Computed values

formula	space group	system	method	remark	result	experiment
NbNi2Al	P4/mmm	-	rSCAN	-	density of states within about 0.2 eV of the Fermi energy 0.653 states/eV per atom	-
Hf8Ru3Au	P4/mmm	-	r²SCAN	-	elastic constant C44 82.43 GPa; Poisson's ratio (Voigt–Reuss–Hill average) 0.281; longitudinal sound velocity v_l (polycrystalline) 4.266 km s⁻¹; aggregate shear-wave velocity V_S 2.355 km s⁻¹; elastic Debye temperature θ_D 293.2 K	-
Ni3Pd2CuSn2	Pm	on the lattice of Ni3Au2CuSn2	WC	-	density of states within about 0.2 eV of the Fermi energy 0.625 states/eV per atom	-
CuBS2	P21	+1.5% uniaxial deformation along [001]	PBEsol	-	calculated minimum vertical band gap 0.922 eV	CuBS2 (I-42d): optical gap = 3.61 eV (at an unstated temperature, by diffuse reflectance, on a powder)
HfNb2MoC4	C2/m	+1.5% uniaxial strain along [001]	vdW-DF-C09	-	density of states within about 0.2 eV of the Fermi energy 0.420 states/eV per atom; E_strain 3.155 meV atom⁻¹; stress along the uniaxial loading direction (positive for tension) 5.992 GPa	-
C6H5NO3	P21/m	P = 1 GPa	r²SCAN+D3(BJ)-ATM	-	calculated minimum vertical band gap 2.975 eV	-
β-Al2TiO5	-	+1.2% biaxial strain parallel to (001)	PBEsol	-	volume per atom 10.3 Å3/atom	-
ScB2N3	P63/m	on the lattice of AlB2N3	vdW-DF3-opt2	-	hole conductivity effective mass (directional harmonic mean) 1.755 m₀	-
MoAl2	I4/mmm	-	HSE06	-	calculated E_g 0.00 eV	MoAl2 (phase not stated): band gap = 0 eV (metallic, no gap)
W3Zn3O8	R-3m	-	LDA	doubtful: it includes the strain energy of another functional's geometry	heat of formation -1.87 eV per atom	-
ZnV2O6	Amm2	-	r²SCAN	doubtful	hole conductivity effective mass (directional harmonic mean) 1.740 m₀	-
Sr2C3	Pnnm	-	PBEsol	-	calculated minimum vertical band gap 1.645 eV	-
Ni2CuSn	Fm-3m	-	r²SCAN+SOC	-	calculated E_g 0.00 eV	-
Co2B	I4/mcm	+0.5% uniaxial strain along [110]	HSE12s	doubtful: the cell isn't fully relaxed	calculated E_g 0.00 eV	unstrained Co2B (I4/mcm): band gap = 0 eV (a metal, no gap)
Sc4RuAg3	P4/mmm	-	PET-OMat-S (machine-learned potential)	-	heat of formation -0.39 eV per atom	-
C10H12N2O8S2	P-1	-	rVV10	doubtful	conduction-band effective mass 5.02 m₀	-
TaTiVSnS8	P2/m	-	rev-vdW-DF2	-	net magnetic moment μ 0.13 Bohr magnetons per atom	-
Au8AgSn2	C2/m	-	r²SCAN	doubtful: it includes the strain energy of another functional's geometry	heat of formation 0.00 eV per atom	-
PtAgF6	R-3	-	LDA	-	density of states within about 0.2 eV of the Fermi energy 0.958 states/eV per atom	-
Cs4Hg4Tl4BiSb3	R3m	-	HSE06	-	calculated E_g 0.00 eV	-
TiPd2Ag4	C2/m	-	r²SCAN	-	lattice parameter a 9.556 angstrom; b 3.726 angstrom; unit cell dimension c 6.466 angstrom; ρ_calc 10.05 g/cc; mean nearest-neighbour distance 2.716 angstrom; angle β between the conventional lattice vectors a and c 96.42 °	-
NaHTe	P4/nmm	-	r²SCAN+D3(BJ)	-	absorption edge at α = 10 μm⁻¹ 4.087 eV; optical reflectivity at a wavelength of 589 nm 13.25 %; n at 589 nm 2.145; Im(ñ) at 589 nm 0.000; n at 193 nm 1.474; Im(ñ) at 193 nm 2.167	-
LiLaSe2	R-3m	-	PBEsol	-	ρ_calc 5.065 g/cc; mean nearest-neighbour distance 2.904 angstrom; lattice parameter a 4.256 angstrom; unit cell dimension c 19.05 angstrom; ⟨d_NN⟩ (Se site, 6-fold coordination) 2.926 angstrom	-
SbPbF7	P-1	-	HSE06	-	calculated minimum vertical band gap 5.587 eV; hole conductivity effective mass (directional harmonic mean) 2.932 m₀	-